crystal  space group  method  volume [Å³/atom]  experiment
IrBO3  P6322  hybrid DFT (HSE06)  9.2  -
La2BiV3O12  P-1  DFT (r2SCAN)  13.2  -
Cs2Se2S  Pmc2_1  DFT (r2SCAN)  39.8  -
TiWO4  P2_1/c  r²SCAN+rVV10  10.8  -
CuAl4  I4/m  DFT (r2SCAN)  14.9  -
K2PrSbS4  P-1  r²SCAN+rVV10  27.5  -
LiZnGa  P63/mmc  DFT (r2SCAN)  15.5  -
Ge10Te3  Im-3  r²SCAN+rVV10  24.7  -
Ru3Ge4As3  Im-3m  DFT (r2SCAN)  16.3  -
barium zinc germanate  P6_3  r²SCAN+rVV10  15.5  -
MgZn2O3  Cmc21  hybrid DFT (HSE06)  11.9  -
Ca2CdAs2  Pnma  hybrid DFT (HSE06)  25.8  Ca2CdAs2 (Cmc21): volume 25.44 Å³/atom (296 K, diffraction)
Tl4Ge8S3  R-3m  r²SCAN+rVV10  25.9  -
Li2Cd3GeTe3Se2S  P1  r²SCAN+rVV10  27.0  -
Bi2FeAlO6  Pc  r²SCAN+U  11.9  -
DyAlO3  P63/mmc  DFT (r2SCAN)  11.8  -
Ca7Ge4Cl28  P-1  r²SCAN+rVV10  29.6  -
Mn2Co4AlSn  R-3m  DFT (r2SCAN)  12.3  -
Y4Te3I  Cmmm  r²SCAN+rVV10  29.7  -
TiV2C3  P2_1/m  DFT (r2SCAN)  9.3  -
Mn4Al3Si5  C2  DFT (r2SCAN)  11.9  -
HgGe2O5  C2/c  DFT (r2SCAN)  11.7  -
LiHfFeAs  F-43m  r²SCAN+rVV10  13.0  -
LiCr(SeO3)2  P3  r²SCAN+U  12.7  -